How well do first-principles methods describe C12H7Br2N (P21)?

Volume. Calculations give 11.33 Å³/atom with r2SCAN+rVV10. Experiment gives 11.95 Å³/atom (296 K, diffraction).